Calculated properties

- Cu₄NH (space group P4̄3m), -2.4% biaxial strain in the (001) plane: GGA-PBEsol average volume per atom 10.5 Å³ per atom
- Pb₂CaMoO₆ (space group Fm3̄m), on the lattice of Ba2CaMoO6: GW (G0W0 from PBEsol) calculated min. direct gap 2.146 eV
- rhombohedral LiNbO₃ (space group R3c), -2% uniaxial strain along [1-100]: r2SCAN+D3(BJ) (remark: doubtful) CBM effective mass 1.41 m_e
- Pb₂FeNbO₆ (space group P4/mmm): RPBE net magnetic moment μ 0.43 μB/atom
- CaCN₂ (space group R3̄m), +1.5% shear strain between [0001] and [1-100]: GGA-PBE directional harmonic mean hole mass ⟨1/m_h*⟩⁻¹ 0.875 m_e, ΔE vs. the undeformed cell 0.099 meV/atom, shear stress τ 0.146 GPa
- cubic Laves phase ZrNi₂: PW91 DOS within ~0.2 eV of E_F 1.036 states/eV per atom
- Sn₂GeSiO₈ (space group Cmm2), -1% biaxial strain in the (001) plane: rigid-ion Morse (force field) ΔE vs. the undeformed cell 3.124 meV/atom, direction-averaged in-plane stress σ_ip (positive for tension) -4.920 GPa
- HfTiGe₂Si₂ (space group F222), -1% uniaxial strain along [100]: GGA-PBEsol (remark: doubtful) ΔE vs. the undeformed cell 1.257 meV/atom
- InAlSb2 (space group P-4m2), at 8 GPa: HSE06+D3(BJ) calculated min. direct gap 1.721 eV
- CsKTeCl₆ (space group F4̄3m): r2SCAN+D3(BJ) calculated min. direct gap 3.073 eV
- In₂GeHfO₇ (space group Cm), +3% biaxial strain in the (001) plane, other dimensions held: GGA-PBEsol average distance from each atom to its closest neighbor 1.913 Å, minimum first-shell distance around Ge 1.753 Å, d_max from Ge to its first coordination shell 1.818 Å
- Ta3CN2 (space group Imm2), +3.38% shear strain between [001] and [100]: GGA-PBEsol average distance from each atom to its closest neighbor 2.078 Å, minimum first-shell distance around Ta 2.036 Å, d_max from Ta to its first coordination shell 2.212 Å
- Sr₃HfTi₂O₉ (space group P4/mmm), -2.4% uniaxial strain along [001]: r²SCAN mean lateral strain ε_lat 0.523 %
- Sr₃CdIrO₆ (space group R3̄c), -0.8% biaxial strain in the (0001) plane: LDA cell parameter a 9.334 Å, c-axis length 11.64 Å, calculated density 7.526 g/cm³, average distance from each atom to its closest neighbor 2.156 Å, minimum first-shell distance around O 1.999 Å, d_max from O to its first coordination shell 1.999 Å [experiment: unstrained Sr3CdIrO6 (R-3c): a = 9.657 Å (powder)]
- MoSe₂, 2D slab: RPBE CBM depth below vacuum 4.00 eV
- Be3HgO4 (space group I-42m): r2SCAN+rVV10 (remark: doubtful) directional harmonic mean hole mass ⟨1/m_h*⟩⁻¹ 1.852 m_e
- TiSn₂SSe₅ (space group P3m1), +3% uniaxial strain along [11-20]: PBE+D3(BJ) average volume per atom 23.7 Å³ per atom
- SrCaCu2Sb2 (space group P-3m1): GGA-PBE cell parameter a 4.512 Å, c-axis length 8.558 Å, calculated density 5.484 g/cm³, average distance from each atom to its closest neighbor 2.854 Å, minimum first-shell distance around Ca 3.267 Å, d_max from Ca to its first coordination shell 3.311 Å
- InAlPAs (space group Pmm2), +1% uniaxial strain along [001], other dimensions held: GGA-PBEsol (remark: without LO-TO splitting) highest-frequency Γ mode without LO–TO splitting 392 cm⁻¹
- PbGe₃O₈ (space group Immm): GGA-PBE (remark: doubtful: it includes the strain energy of another functional's geometry) formation energy per atom -1.25 eV per atom
- Co₂PdNiGe₄ (space group Pm), +1.5% biaxial strain in the (001) plane, other dimensions held: r²SCAN DOS within ~0.2 eV of E_F 0.390 states/eV per atom
- cubic perovskite CaSnO₃: r²SCAN (remark: without LO-TO splitting) highest-frequency Γ mode without LO–TO splitting 764 cm⁻¹
- fcc Cu: GGA-PBE average volume per atom 12.1 Å³ per atom [experiment: volume = 11.50 Å³/atom (diffraction)]
- Al₃V₃As₈ (space group R3): PET-OMat-S (machine-learned potential) formation energy per atom 0.02 eV per atom
- SiGe (space group Pmm2), +0.8% biaxial strain in the (001) plane: vdW-DF calculated E_g 0.38 eV [experiment: Si0.5Ge0.5 (alloy, amorphous): optical gap = 1.45 eV (film, hydrogenated a-Si,Ge:H, about 50 at.% Ge, glow discharge, Tauc plot)]
- VReS₂Te₂ (space group P6̄m2): PBE+D3(BJ) average volume per atom 20.5 Å³ per atom
- Y₃Ni₄Ge₆ (space group P2₁/m): GGA-PBE net magnetic moment μ 0.00 μB/atom
- C14 Be2Fe (space group P63/mmc): GGA-PBEsol net magnetic moment μ 0.57 μB/atom [experiment: saturation moment per atom = 0.6467 μB (5 K, magnetization)]
- delta-WN, +1% biaxial strain in the (0001) plane: r²SCAN DOS within ~0.2 eV of E_F 0.511 states/eV per atom, average Fermi velocity 7.053 10⁵ m/s
- Pb3Si (space group P3m1): rVV10 average volume per atom 37.2 Å³ per atom
- alpha-W: GGA-PBEsol B_0 327 GPa [experiment: bulk modulus = 314 GPa (bcc)]
- Ru7Pt3 (space group Amm2), +1.2% uniaxial strain along [001]: PET-MAD-S 1.6 (machine-learned potential) average volume per atom 14.1 Å³ per atom